Within r2SCAN meta-GGA, Si_Ga (site 1 of 2) in Sr3GaSb3 in P21/c, no. 14 (substitution level 1/8) is found to have a calculated largest Eg near the Fermi energy of 0.537 eV and a calculated E_LUMO − E_HOMO of 0.000 eV.
Va_O[0] (site 2 of 3) in ditantalum pentoxide in Cmmm, no. 65 (supercell of 28 atoms) was studied in HSE06@PBE, where its calculated largest Eg near the Fermi energy equals 2.512 eV and its calculated E_LUMO − E_HOMO equals 1.551 eV. Experiment gives Ta2O5 (phase not stated) a band gap of 4.0 eV (n-type).
A neutral O vacancy (site 2 of 4) in AsNbO4 in P21 (24-atom cell) was studied in HSE06 hybrid DFT, where its calculated largest Eg near the Fermi energy equals 2.228 eV and its calculated E_LUMO − E_HOMO equals 2.228 eV.
Within PBE0, Xe_i[0] in BaMg2As2O8 in R-3, no. 148 (supercell of 52 atoms) is found to have a calculated largest Eg near the Fermi energy of 5.420 eV and a calculated E_LUMO − E_HOMO of 5.420 eV.
Within LC-ωPBE, Rb2LiTiCl6 in P-3m1 (remark: doubtful) is found to have a calculated largest Eg near the Fermi energy of 8.575 eV.
Cd_Si in dimagnesium silicate in Fd-3m, no. 227 (doped with 25% cadmium) was studied in HSE06 hybrid DFT (remark: doubtful: the cells may differ in a second way, such as a distortion that only some of them made, so their differences needn't come from the stated change), where its calculated largest Eg near the Fermi energy equals 3.221 eV and its calculated E_LUMO − E_HOMO equals 1.708 eV. Experimentally, undoped Mg2SiO4 (forsterite, olivine, Pnma) has a band gap of 8.8 eV (approximate).
Va_S[0] (site 6 of 6) in HfZrPtS6 in P3m1, no. 156 (supercell of 36 atoms) was studied in HSE06+D3(BJ) (remark: doubtful: the moment doesn't fit the electron count, so bands are partly filled on this k-mesh), where its calculated largest Eg near the Fermi energy equals 0.333 eV, its calculated E_LUMO − E_HOMO equals 0.000 eV, its cell spin magnetic moment equals 1.5 μB and its maximum site-projected spin moment equals 0.169 μB.
Within HSE06+D3(BJ), germanium disulphide in P42/nmc, no. 137 is found to have a calculated largest Eg near the Fermi energy of 2.288 eV and a calculated E_LUMO − E_HOMO of 2.288 eV. Experiment gives GeS2 (amorphous) an optical gap of 3.15 eV.
In_Sn in AgGaSnS4 in I-4, no. 82 (substitution level 1/5) was studied in HSE06 hybrid DFT, where its calculated largest Eg near the Fermi energy equals 2.564 eV and its calculated E_LUMO − E_HOMO equals 0.000 eV.
Cl_I (site 1 of 2) in CoI3 in C2/m, no. 12 (substitution level 1/24) was studied in DFT-LDA, where its calculated largest Eg near the Fermi energy equals 0.472 eV and its calculated E_LUMO − E_HOMO equals 0.472 eV.
Within r2SCAN+D3(BJ)-ATM, Mo_Ca in dicalcium stannate in Pbam, no. 55 (substitution level 1/8) (remark: doubtful: the moment doesn't fit the electron count, so bands are partly filled on this k-mesh) is found to have a calculated largest Eg near the Fermi energy of 2.015 eV and a calculated E_LUMO − E_HOMO of 0.000 eV. Experimentally, undoped Ca2SnO4 (Pbam) has a band gap of 5.05 eV.
Rh_Os (site 2 of 2) in osmium disilicide in Cmce, no. 64 (substitution level 1/8) was studied in r2SCAN meta-GGA, where its calculated largest Eg near the Fermi energy equals 0.940 eV and its calculated E_LUMO − E_HOMO equals 0.000 eV. Experimentally, undoped OsSi2 (orthorhombic, Cmce) has a band gap of 1.4 eV.
As_S in Sb2SSe2 in R3m, no. 160 (substitution level 1/7) was studied in rVV10, where its calculated largest Eg near the Fermi energy equals 0.248 eV and its calculated E_LUMO − E_HOMO equals 0.000 eV. Experiment gives Sb2SSe2 (alloy, Pnma) a band gap of 1.25 eV (nanostructure, optical absorption).
Within N12, O_Br in hexagonal lanthanum tribromide (doped with 16.7% oxygen) is found to have a calculated largest Eg near the Fermi energy of 1.902 eV and a calculated E_LUMO − E_HOMO of 0.183 eV. When undoped LaBr3 (P63/m) is measured, the band gap is 5.9 eV.
I_Te in chalcopyrite silver indium ditelluride (substitution level 1/16) was studied in HSE06 hybrid DFT, where its calculated largest Eg near the Fermi energy equals 0.867 eV and its calculated E_LUMO − E_HOMO equals 0.000 eV. Measurements on undoped AgInTe2 (I-42d) find a band gap of 1.03 eV.
Va_Cd[0] (site 3 of 3) in MgCd5Te6 in R3, no. 146 (supercell of 24 atoms) was studied in HSE06 hybrid DFT (remark: doubtful: the moment doesn't fit the electron count, so bands are partly filled on this k-mesh), where its calculated largest Eg near the Fermi energy equals 1.482 eV, its calculated E_LUMO − E_HOMO equals 0.000 eV, its cell spin magnetic moment equals 0.750 μB and its maximum site-projected spin moment equals 0.244 μB.
Ni_Zn (site 5 of 5) in Cd3Zn5O8 in P3m1, no. 156 (substitution level 1/15) was studied in HSE06 hybrid DFT (remark: doubtful: the moment doesn't fit the electron count, so bands are partly filled on this k-mesh), where its calculated largest Eg near the Fermi energy equals 0.946 eV, its calculated E_LUMO − E_HOMO equals 0.000 eV, its cell spin magnetic moment equals 2.5 μB and its maximum site-projected spin moment equals 1.800 μB.
Within DFT (PBEsol), As_O (5-fold site) in Cs3ReO4 in Imm2, no. 44 (doped with 25% arsenic) is found to have a calculated largest Eg near the Fermi energy of 1.768 eV and a calculated E_LUMO − E_HOMO of 0.000 eV.
Within r2SCAN meta-GGA, Al3As2Sb in P63mc, no. 186 is found to have a calculated largest Eg near the Fermi energy of 1.143 eV and a calculated E_LUMO − E_HOMO of 1.143 eV.
Va_S[0] (site 3 of 6) in MgCd2S3 in Cm, no. 8 (supercell of 36 atoms) was studied in DD-RSH-CAM, where its calculated largest Eg near the Fermi energy equals 3.748 eV and its calculated E_LUMO − E_HOMO equals 3.748 eV.
Pb_Si in C40 chromium disilicide in P6222, no. 180 (substitution level 1/18) was studied in DD-r2SCANH, where its calculated largest Eg near the Fermi energy equals 0.671 eV and its calculated E_LUMO − E_HOMO equals 0.671 eV. When undoped CrSi2 (C40, P6222) is measured, the band gap is 0.35 eV (thermal gap, resistivity and Hall effect).
BaTl2S2 in R-3m, no. 166 was studied in BEEF-vdW, where its calculated largest Eg near the Fermi energy equals 1.842 eV and its calculated E_LUMO − E_HOMO equals 1.842 eV.
Te_Mg in antifluorite dimagnesium germanide in Fm-3m, no. 225 (substitution level 1/32) was studied in DD-r2SCANH, where its calculated largest Eg near the Fermi energy equals 0.689 eV and its calculated E_LUMO − E_HOMO equals 0.689 eV. In experiments on undoped Mg2Ge (Fm-3m), the band gap is 0.57 eV (optical indirect gap).
Within r2SCAN0, Mg substituting for Hg in HgZn2S2Se in P3m1 (1 in 4) is found to have a calculated largest Eg near the Fermi energy of 2.916 eV and a calculated E_LUMO − E_HOMO of 2.916 eV.
Within r2SCAN0, Te_Ge in pyrite-type GeN2 in Pa-3, no. 205 (substitution level 1/8) is found to have a calculated largest Eg near the Fermi energy of 2.587 eV and a calculated E_LUMO − E_HOMO of 2.587 eV.
Mn_Fe in iron(III) arsenate in P-1, no. 2 (substitution level 1/10) was studied in RS-DDH, where its calculated largest Eg near the Fermi energy equals 3.779 eV, its calculated E_LUMO − E_HOMO equals 3.779 eV, its cell spin magnetic moment equals 1 μB and its maximum site-projected spin moment equals 4.068 μB.
Te substituting for S (site 1 of 2) in Sc2S3 in Fddd (1 in 24) was studied in DD-r2SCANH, where its calculated largest Eg near the Fermi energy equals 1.854 eV and its calculated E_LUMO − E_HOMO equals 1.854 eV. As measured, undoped Sc2S3 (Fddd) has a band gap of 2.8 eV.
Se substituting for Ni (site 2 of 3) in Ba6Ni5O15 in R32 (1 in 5) was studied in HSE06 hybrid DFT, where its calculated largest Eg near the Fermi energy equals 2.606 eV, its calculated E_LUMO − E_HOMO equals 2.606 eV, its cell spin magnetic moment equals 4 μB and its maximum site-projected spin moment equals 1.685 μB.
Within HSE06 hybrid DFT, S_Sb (next to 3 Al and 1 In) in In4Al3P5Sb2 in Cm, no. 8 (substitution level 1/4) is found to have a calculated largest Eg near the Fermi energy of 0.707 eV and a calculated E_LUMO − E_HOMO of 0.000 eV.
Mo substituting for Se (site 2 of 2) in γ-GaSe in R3m (1 in 14) was studied in B1WC (remark: doubtful), where its calculated largest Eg near the Fermi energy equals 0.900 eV and its calculated E_LUMO − E_HOMO equals 0.900 eV. When undoped GaSe (R3m) is measured, the band gap is 2.0 eV.
Within DD-RSH-CAM, Sc_Y[0] in Y2Sc3InN6 in P2/m, no. 10 (supercell of 24 atoms) is found to have a calculated largest Eg near the Fermi energy of 1.783 eV and a calculated E_LUMO − E_HOMO of 1.783 eV.
Within DFT (PBEsol), Va_Sn[0] in ZnSnSiO5 in Amm2, no. 38 (supercell of 48 atoms) is found to have a calculated largest Eg near the Fermi energy of 1.567 eV and a calculated E_LUMO − E_HOMO of 0.000 eV.